Ru2O5 (space group #12) / PBEsol / B_0: 133 GPa
BeHg2MgTe4 (space group #82) / SCAN / computed energy band gap: 1.0 eV
Mg3ZnSe4 (space group P-43m) / PET-OMat-S (machine-learned potential) / cell volume per atom: 26 Å^3/atom
AuZn3 (space group #221) / AM05 / B_0: 118 GPa
CsAuCdTe2 (space group #67) / HSE06 (remark: without LO-TO splitting) / highest optical phonon frequency at Γ: 191 1/cm
NbMn4Pb (space group #216) / MACE-MPA-0 (machine-learned potential) / cell volume per atom: 14 Å^3/atom
WVS2Se2 (space group #187) / HSE06+D3(BJ) (remark: without LO-TO splitting) / highest optical phonon frequency at Γ: 456 1/cm
Zr3S2Se4 (space group #164), +2% biaxial strain in the (0001) plane, other dimensions held / GFN1-xTB (tight binding) (remark: doubtful: it relaxed to a cell whose proportions differ from the given one's by over 8%; without LO-TO splitting) / highest optical phonon frequency at Γ: 259 1/cm
Mg2SeTe (space group I-42d), +0.75% biaxial strain in the (100) plane / PBEsol (remark: without LO-TO splitting) / highest optical phonon frequency at Γ: 300 1/cm
PdIn (space group Pnma) / AM05 / density of states N(E) averaged over approximately E_F ± 0.2 eV: 0.398 states/eV per atom
PtIn4 (space group #221) / r2SCAN-L / formation energy from the elements: -0.1 eV per atom
Ti3Te (space group #194) / r²SCAN / D_calc: 6.422 g/cm^3 / avg. NN distance r_NN: 2.825 Å / unit cell dimension a: 5.780 Å / c: 4.847 Å / closest interatomic contact involving titanium: 2.803 Å
InAl5AsSb5 (space group #156), +3% biaxial strain in the (11-20) plane, other dimensions held / HSE06 / computed energy band gap: 0.8 eV
TaVN2 (space group #31) / rMS-RPBEl / cell volume per atom: 12 Å^3/atom
Hf2O (space group #136) / HSE06 (remark: doubtful: it includes the strain energy of another functional's geometry) / formation energy from the elements: -1.7 eV per atom
Ti2Ga (space group #139) / optB86b-vdW / formation energy from the elements: -0.4 eV per atom; vs experiment: Ti2Ga (P63/mmc): formation enthalpy -117 kJ/mol (give or take 0.015, by high-temperature direct synthesis calorimetry)
ordered Sc0.5Ga0.5N (space group #166), +2.4% uniaxial strain along [11-20], other dimensions held / HSE06 / computed lowest direct band-gap energy E_dir: 3.868 eV
ordered AlAs0.5Sb0.5 (space group #156), +1% biaxial strain in the (0001) plane, other dimensions held / PBEsol+D3 / computed energy band gap: 0.3 eV
HfTaNbC2 (space group #44), -1% biaxial strain in the (001) plane / PBEsol (remark: without LO-TO splitting) / highest optical phonon frequency at Γ: 671 1/cm
Na2LaBiSe3S (space group #6) / PBEsol / polycrystalline longitudinal sound velocity: 3.573 km s⁻¹ / v_t (polycrystal): 2.043 km s⁻¹ / elastic Debye temperature θ_D: 227.2 K
Ga4P2AsSb (space group #25) / HSE06@PBE / computed lowest direct band-gap energy E_dir: 1.144 eV
Al2SiS (space group #122) / DSH / computed energy band gap: 1.9 eV
Hf4Si3GeS4 (space group #121) / r2SCAN+rVV10 / formation energy from the elements: -1.3 eV per atom
Ga3AlP2Bi2 (space group #156) / PBEsol / density of states N(E) averaged over approximately E_F ± 0.2 eV: 0.153 states/eV per atom / Voigt–Reuss–Hill shear modulus: 25.08 GPa / Young's modulus (Voigt–Reuss–Hill average): 65.51 GPa / C11: 89.64 GPa / C12: 44.45 GPa / C13: 31.07 GPa
VRuGe (space group #187) / PET-MAD-S 1.6 (machine-learned potential) / formation energy from the elements: -0.2 eV per atom
Ti2CuAl3 (space group #166), +2.25% biaxial strain in the (11-20) plane / PBEsol / density of states N(E) averaged over approximately E_F ± 0.2 eV: 0.938 states/eV per atom / spin polarisation of the electronic states near the Fermi level: -7.37 % / maximum site-projected spin moment: 0.208 μB / strain energy E_s: 13.32 meV per atom / mean in-plane normal stress in the tension-positive convention: 6.144 GPa
AgAuTe2 (space group #156) / r²SCAN / D_calc: 7.689 g/cm^3 / avg. NN distance r_NN: 2.681 Å / unit cell dimension a: 4.280 Å / c: 7.624 Å / average of the 4 shortest interatomic distances from the Ag site: 2.729 Å
Sc6SiGe2Se3 (space group C2/m) / HSE06 / density of states N(E) averaged over approximately E_F ± 0.4 eV: 0.148 states/eV per atom / maximum zone-centre phonon frequency ω_max of the modelled cell: 330.8 1/cm
Zr2CrN (space group #164) / HSE06 / formation energy from the elements: -0.8 eV per atom
wurtzite magnesium telluride, +4.5% shear strain between [11-20] and [1-100] / LDA / computed lowest direct band-gap energy E_dir: 2.020 eV; vs experiment: unstrained MgTe (β, wurtzite, P63mc): band gap 3.49 eV (direct)
ordered Mg0.25Cd0.75Te (space group #215) / r²SCAN / computed energy band gap: 1.6 eV
4H-SnS2 (space group P63mc), -3.6% uniaxial strain along [11-20] / r2SCAN+D3(BJ) / average transverse strain: 0.882 %